First-principles data

[HSE06@PBE] K4PbCTe (R3m, #160): calculated bandgap energy = 1.61 eV
[PBEsol] ordered Zr0.5Ti0.5O2 (P-4m2, #115): calculated bandgap energy = 2.39 eV [experiment: Zr0.5Ti0.5O2 (alloy, Pbcn): band gap 3.65 eV (diffuse reflectance at room temperature)]